Simulation summary

* BaSm2PtO5 (P4/mbm), (101) slab, outermost layer Sm, subsurface 2 O, from the bulk band edges: hybrid DFT (HSE06) (remark: 4f levels left out) valence band maximum below the vacuum level 4.88 eV
* CuNbF6 (Fm-3m), (100) slab, outermost layer F, subsurface CuNbF4, from the bulk band edges: hybrid DFT (HSE06) valence band maximum below the vacuum level 6.26 eV
* Sr3Cu2O5 (Immm), (112) slab, outermost layer SrO, subsurface SrO, from the bulk band edges: DFT (r2SCAN) valence band maximum below the vacuum level 3.55 eV
* SrZnSbF (P4/nmm), (101) slab, outermost layer Sr, subsurface ZnF, from the bulk band edges: hybrid DFT (HSE06) valence band maximum below the vacuum level 2.87 eV
* YAlO3 (yttrium orthoaluminate) (Cmcm), (010) slab, outermost layer 2 Al, subsurface 2 O, from the bulk band edges: DFT (r2SCAN) valence band maximum below the vacuum level 6.84 eV
* double perovskite Sr2MnMoO6 (P21/c), (10-1) slab, outermost layer O, subsurface O and O, from the bulk band edges: hybrid DFT (HSE06) valence band maximum below the vacuum level 5.70 eV
* LuCuS2 (P3m1), (20-21) surface, ending in S over Cu, from the bulk band edges: hybrid DFT (HSE06) valence band maximum below the vacuum level 6.13 eV
* Mg3WO6 (R-3), (11-20) slab, outermost layer O, subsurface 2 Mg, from the bulk band edges: hybrid DFT (HSE06) valence band maximum below the vacuum level 7.32 eV
* Pb6CdTeO10 (C2221), (001) slab, outermost layer Pb, subsurface a half-occupied layer of O and O, from the bulk band edges: hybrid DFT (HSE06) valence band maximum below the vacuum level 5.81 eV
* 2H-molybdenum diselenide, (0001) slab, outermost layer Se, subsurface Mo, from the bulk band edges: r2SCAN+rVV10 valence band maximum below the vacuum level 5.21 eV
* Cs2In2(Te4O10)(TeO3)2 (P-1), (012) slab, outermost layer O, subsurface a half-occupied layer of Te, O, O and O, from the bulk band edges: hybrid DFT (HSE06) valence band maximum below the vacuum level 6.83 eV
* columbite-type nickel metavanadate, (100) slab, outermost layer O, subsurface V, from the bulk band edges: hybrid DFT (HSE06) valence band maximum below the vacuum level 8.45 eV
* Ba3Ga2N4 (Pnna), (111) slab, outermost layer Ga, subsurface Ba, from the bulk band edges: hybrid DFT (HSE06) valence band maximum below the vacuum level 2.33 eV
* tetragonal magnesium cobalt hydride, (100) slab, outermost layer 2 H, subsurface Mg2CoH, from the bulk band edges: hybrid DFT (HSE06) valence band maximum below the vacuum level 4.29 eV
* C10H18N2O7 (Pc), (010) slab, outermost layer a half-occupied layer of H, subsurface HO (out of CHO), H (out of CH), CH, CH (out of CH2), C (out of CH3), H, O, C (out of CON), ON (out of CON), 3 H (out of CH3), H (out of CH2), C (out of CH), C (out of CHO), H, a half-occupied layer of H and H, from the bulk band edges: hybrid DFT (HSE06) valence band maximum below the vacuum level 7.60 eV
* WMo2Se2S4 (P3m1), (0001) slab, outermost layer S, subsurface W, S and S, from the bulk band edges: r2SCAN+rVV10 valence band maximum below the vacuum level 5.43 eV
* K2CdSb(SH)S3 (P-1), (011) surface, ending in K over SH and S, from the bulk band edges: hybrid DFT (HSE06) valence band maximum below the vacuum level 4.83 eV
* fresnoite (Ba2TiSi2O8), (100) slab, outermost layer O, subsurface Ba, from the bulk band edges: hybrid DFT (HSE06) valence band maximum below the vacuum level 7.35 eV
* calcite-type VBO3 (R-3c), (01-18) surface, ending in O over VBO, from the bulk band edges: r2SCAN+U valence band maximum below the vacuum level 5.63 eV
* CsSO3F (cesium fluorosulfate) (P21/c), (001) slab, outermost layer OF, subsurface 2 O, from the bulk band edges: hybrid DFT (HSE06) valence band maximum below the vacuum level 8.08 eV
* Cu2Ga2Te3S (C2), (11-1) slab, outermost layer CuGaTeS, subsurface GaTe, from the bulk band edges: r2SCAN+rVV10 valence band maximum below the vacuum level 4.93 eV
* AlGeO3 (P-31m), (11-20) slab, outermost layer 2 O, subsurface O, from the bulk band edges: DFT (r2SCAN) valence band maximum below the vacuum level 8.55 eV
* CsTbP4O12 (P21), (10-1) surface, ending in half a plane of O over 2 O, half a plane of O and TbP, from the bulk band edges: DFT (r2SCAN) (remark: 4f levels left out) valence band maximum below the vacuum level 8.45 eV
* Cs2WS4 (cesium tetrathiotungstate) (Pnma), (100) slab, outermost layer CsS, subsurface CsS2, from the bulk band edges: r2SCAN+rVV10 valence band maximum below the vacuum level 5.32 eV
* TiSnO4 (Cmmm), (010) slab, outermost layer O, subsurface TiSnO2, from the bulk band edges: hybrid DFT (HSE06) valence band maximum below the vacuum level 8.33 eV
* 2H-tungsten disulfide (P63/mmc), (0001) slab, outermost layer S, subsurface W, from the bulk band edges: hybrid DFT (HSE06) valence band maximum below the vacuum level 5.46 eV; vs experiment: WS2 (R3m): ionisation energy 5.74 eV (film, 1 layer)
* CdSb2 (I4122), (100) slab, outermost layer a half-occupied layer of Cd, subsurface Sb, from the bulk band edges: r2SCAN+rVV10 valence band maximum below the vacuum level 4.64 eV
* R-niobium pentoxide, (100) slab, outermost layer O, subsurface NbO, from the bulk band edges: hybrid DFT (HSE06) valence band maximum below the vacuum level 7.97 eV; vs experiment: Nb2O5 (phase not stated): ionisation energy 7.79 eV
* Hg2GeSiP4 (I-4), (001) slab, outermost layer a half-occupied layer of P, subsurface HgGe, from the bulk band edges: hybrid DFT (HSE06) valence band maximum below the vacuum level 5.54 eV
* ordered Cd0.75Zn0.25Te (I-42m), (110) slab, outermost layer Te, subsurface 2 Cd, from the bulk band edges: hybrid DFT (HSE06) valence band maximum below the vacuum level 5.70 eV
* NaNbN2 (R-3m), (10-17) slab, outermost layer a half-occupied layer of Na, subsurface N, from the bulk band edges: hybrid DFT (HSE06) valence band maximum below the vacuum level 3.64 eV
* LiErSe2 (R-3m), (10-14) slab, outermost layer LiErSe2, subsurface LiErSe2, from the bulk band edges: DFT (r2SCAN) (remark: 4f levels left out) valence band maximum below the vacuum level 5.29 eV